Simulation summary

Pd (Fm-3m), -0.75% biaxial strain in the (111) plane by MEAM (force field) => ΔE vs. the undeformed cell 1.564 meV per atom, average in-plane stress (σxx + σyy)/2 (tensile > 0) -2.330 GPa
SrCaNI (P-3m1), -1.5% biaxial strain in the (0001) plane, other dimensions held by PBEsol (remark: without LO-TO splitting) => maximum zone-center phonon frequency (no LO-TO splitting) 455 cm^-1
V2CGe (P63/mmc), +3.38% shear strain between [1-100] and [11-20] by r2SCAN+SOC => near-Fermi-level density of states (DOS, window half-width ≈ 0.2 eV) 0.596 states/eV per atom, ΔE vs. the undeformed cell 3.783 meV per atom, τ 3.051 GPa
vanadium oxide (V₂O₅) (P-1, #2), +1% uniaxial strain parallel to [100] by rVV10 (remark: without LO-TO splitting) => maximum zone-center phonon frequency (no LO-TO splitting) 979 cm^-1; vs lab value: unstrained V2O5 (Pmmn): highest zone-centre phonon 992 cm⁻¹ (Raman spectroscopy)
Rb2SrMgBi2 (P-4m2), on the lattice of Cs2SrMgBi2 by PBE0 => computed E_gap 1.41 eV
hafnium vanadium carbide (HfVC) (Fmmm, #69) by PBEsol => K0 215 GPa
CaSnC₄N₄S₄ (C2, #5) by SCAN (remark: doubtful: it includes the strain energy of another functional's geometry) => formation energy per atom -0.23 eV per atom
AgCuAl2Te4 (I-42m) by r²SCAN => K0 53 GPa